Calculated properties

| Formula | Symmetry | System | Method | Remark | Result | observed |
|---|---|---|---|---|---|---|
| Ti2ZnAl5 | I4/mmm | - | DFT-r2SCAN | - | r2SCAN square-wire resistivity ρ (w = 8 nm, T = 300 K) 26.7 μΩ·cm; charge-carrier thermal conductivity κe (300 K) 65 W/m·K | - |
| AgWO3(OH)·H2O | P21 | - | r2SCAN+rVV10 | - | E_f -1.43 eV/atom | - |
| SrSb2SeF | C2/m | - | r2SCAN+rVV10 | - | magnetic moment per atom 0.00 μB/atom | - |
| TiZrBa₂O₆ | Fm-3m | - | a learned potential, harmonic, on a structure that the potential relaxed and DFT didn't | - | lowest Γ-point optical phonon frequency from a machine-learned potential (negative if imaginary) 125 1/cm; ML-potential frequency of the top Gamma-point phonon excluding the LO shift 803 1/cm; minimum phonon frequency over cell-doubling q-points with a machine-learned interatomic potential (negative values denote imaginary frequencies) 97 1/cm; imaginary soft-mode frequency from an ML potential (most negative value, 0 if none) 0 1/cm; MLIP maximum phonon frequency 803 1/cm; average phonon frequency from a machine-learning interatomic potential 304 1/cm | - |
| hexagonal Li₃Sb | P6₃/mmc | - | DFT-HSE06 | - | calculated smallest direct band-gap energy Eg,dir 2.43 eV | Li3Sb (Fm-3m): smallest direct gap 3.1 eV (film, optical) |
| MgSrSbH | P3m1 | temperature: 600, doping: 20 | a constant relaxation time in r2SCAN with spin-orbit coupling | - | Seebeck coefficient at 600 K and an electron concentration of 10²⁰ cm⁻³ in the constant relaxation time approximation -225 uV/K; CRTA Seebeck coefficient α at a p-type carrier density of 10²⁰ cm⁻³ and 600 K 173 uV/K | - |
| BiSiB₃O₈ | P2₁/c | - | DFT (LDA) | - | volumetric mass density 5.30 g cm⁻³ | - |
| Mg4Pt3Sb4 | P-43m | - | DFT-r2SCAN | - | atomic volume 22.3 Å3/atom | - |
| Ga₆ScY₂ | P6/mmm | element: Sc | PBEsol, harmonic | - | PBEsol frequency of the lowest zone-center optical mode (imaginary given as negative) 19 1/cm; highest Γ-point phonon frequency without LO-TO splitting (PBEsol) 290 1/cm; minimum phonon wavenumber over wave vectors that double the unit cell (DFT-PBEsol, negative when imaginary) 32 1/cm; most negative phonon frequency (PBEsol, 0 if no imaginary modes) 0 1/cm; PBEsol highest phonon frequency ω_max 291 1/cm; average phonon frequency (PBEsol) 149 1/cm | - |
| Ga₆CaSr₂ | P6/mmm | - | r2SCAN, from the optical spectrum | - | intraband plasma frequency 3.75 eV | - |
| Ta₂ScTbO₈ | P2 | - | DFT-r2SCAN | without LO-TO splitting | highest phonon wavenumber at q = 0 (without LO–TO splitting) 824 1/cm | - |
| VAlSr₂O₆ | Fm-3m | - | DFT-r2SCAN | - | clamped-ion dielectric permittivity ε(∞) 5.55; frequency of the lowest Γ-point optical mode 131 1/cm; highest optical phonon frequency for q → 0 including the nonanalytic term 813 1/cm; average frequency ω_avg of the polar lattice vibrations 232 1/cm | - |